La3Au3SbAs2H3 (R3) was studied in WC (remark: doubtful: it includes the strain energy of another functional's geometry), where its energy of mixing from LaAuAsH and LaAuSbH in the P3m1 structure equals 3.843 meV/atom.

Within HSE06 hybrid DFT, PtIn2 (Fm-3m) is found to have an energy of formation of -0.63 eV per atom.

Within LAK, beta-ZrSi (remark: doubtful: it includes the strain energy of another functional's geometry) is found to have an energy of formation of -0.91 eV per atom. As measured, ZrSi (phase not stated) has a formation enthalpy of -0.7659 eV/atom.

ScGaAl2N4 (Pm) was studied in r2SCAN meta-GGA, where its mean electron mass equals 0.29 electron masses.

Cd3Al3SbAs2Se3 (Cm) was studied in HSE06 hybrid DFT, where its calculated band gap equals 1.78 eV.

trigonal Pb$_3$Sn$_3$S$_4$Se$_2$ (#156) (+2% [0001] uniaxial strain) was studied in PET-OMat-S (machine-learned potential), where its lowest optical phonon at the zone centre (negative if imaginary) equals 23.39 cm⁻¹.

SrLaYAg (P4mm) was studied in optPBE-vdW (remark: without LO-TO splitting), where its top optical phonon equals 124 cm⁻¹.

Within DFT (PBEsol), trigonal Sn$_3$Ge$_8$Si (#156) is found to have an energy of formation of 0.08 eV per atom.

Within HSE06 hybrid DFT, hexagonal MoN (#194) (ε$_{biax}$ = -1.2% in the (11$\bar{2}$0) plane) (remark: without LO-TO splitting) is found to have a top optical phonon of 658 cm⁻¹.

Within DFT (PBEsol), InGa7P8 (R3m) is found to have a calculated smallest direct gap of 1.123 eV.

Within r2SCAN meta-GGA, Zn2GeSiAs4 (I-42m) is found to have a lattice constant a of 5.564 Å, a lattice constant c of 11.35 Å, a density of 5.019 g/cm³, a mean distance to the nearest neighbour of 2.407 Å and a mean distance from Zn to its 4 nearest neighbours of 2.421 Å.

Within r2SCAN+D4, tetragonal Be$_2$Zn$_3$S$_4$Se (#119) is found to have an energy of formation of -1.06 eV per atom.

Within MACE-MPA-0 (machine-learned potential), TlAlPAs (P3m1) is found to have a shear modulus (Hill average) of 23.64 GPa, a Young's modulus (Hill average) of 62.96 GPa, an elastic constant C11 of 96.81 GPa, an elastic constant C12 of 48.86 GPa, an elastic constant C13 of 39.48 GPa and an elastic constant C33 of 112.7 GPa.

cubic HgO$_2$ (#205) (at a pressure of 15 GPa) was studied in HSE06 hybrid DFT, where its lowest optical phonon at the zone centre (negative if imaginary) equals 26.45 cm⁻¹.

NiSe2 (P-3m1) was studied in r2SCAN+D3(BJ), where its density equals 6.707 g/cm³, its mean distance to the nearest neighbour equals 2.381 Å, its lattice constant a equals 3.542 Å, its lattice constant c equals 4.936 Å and its mean distance from the Se site to its 3 nearest neighbours equals 2.381 Å. Experimentally, NiSe2 (pyrite, Pa-3) has a density of 6.72 g/cm³ (powder, 298 K, pycnometry).

Within r2SCAN meta-GGA, orthorhombic Ti$_6$Mn$_3$TlSn$_2$ (#65) is found to have a volume of 16.3 Å³ per atom.

monoclinic Sn$_2$PbSiO$_8$ (#12) was studied in r2SCAN meta-GGA, where its hole mass (harmonic mean over directions) equals 1.617 m_e, its shear modulus (Hill average) equals 101.0 GPa, its Young's modulus (Hill average) equals 259.5 GPa, its Poisson's ratio (Hill average) equals 0.285, its longitudinal speed of sound in a polycrystal equals 6.760 km/s and its transverse speed of sound in a polycrystal equals 3.706 km/s.

rhombohedral Sr$_2$AuAl (#160) was studied in PET-OMat-S (machine-learned potential), where its lowest optical phonon at the zone centre (negative if imaginary) equals 71.14 cm⁻¹.

Mg2Cu3In (Cmmm) was studied in HSE06 hybrid DFT, where its calculated band gap equals 0.00 eV.

Within r2SCAN meta-GGA, tetragonal SrBaTi$_2$N$_4$ (#99) is found to have an energy of formation of -1.59 eV per atom.

tetragonal MgSiSb$_2$ (#122) was studied in r2SCAN meta-GGA, where its shear modulus (Hill average) equals 22.92 GPa, its Young's modulus (Hill average) equals 59.46 GPa, its elastic constant C11 equals 74.36 GPa, its elastic constant C12 equals 36.42 GPa and its elastic constant C13 equals 39.65 GPa.

Within SevenNet-0 (machine-learned potential), tetragonal CsLiMnTe$_2$ (#119) (ε$_{biax}$ = -1.6% in the (001) plane) (remark: not the ground state) is found to have a volume of 33.7 Å³ per atom.

KICl2 (P63/mmc) was studied in DFT (PBEsol), where its volume equals 41.2 Å³ per atom. As measured, KICl2 (P21/c) has a volume of 33.47 Å³/atom (diffraction).

rhombohedral LiCaCl$_3$ (#161) was studied in r2SCAN+D3(BJ)-ATM, where its mean electronic relative permittivity equals 2.732, its long-wavelength refractive index (mean over directions) equals 1.653 and its birefringence (extraordinary less ordinary index) equals -0.004.